Computed values

| Compound | Symmetry | System | experiment | Functional | Remark | Result |
|---|---|---|---|---|---|---|
| monoclinic Ga3In3B2As8 | Pm, no. 6 | - | - | r²SCAN | - | calculated gap between filled and empty levels 0.064 eV |
| orthorhombic Al2SrO4 | Ama2, no. 40 | N on the O site (site 1 of 3), with 12.5% nitrogen | undoped Al2SrO4 (P21): optical gap 6.5 eV (onset of fundamental absorption in VUV spectra) | AM05 | doubtful | calculated widest gap near the Fermi level 2.817 eV |